Sr5Nb5O17 (Pnnm): theory against experiment

### Volume
| source | value | notes |
|---|---|---|
| HSE | 13.7 Å³/atom | calculated |
| r²SCAN | 13.74 Å³/atom | calculated |
| measured | 13.62 Å³/atom | 295 K, diffraction |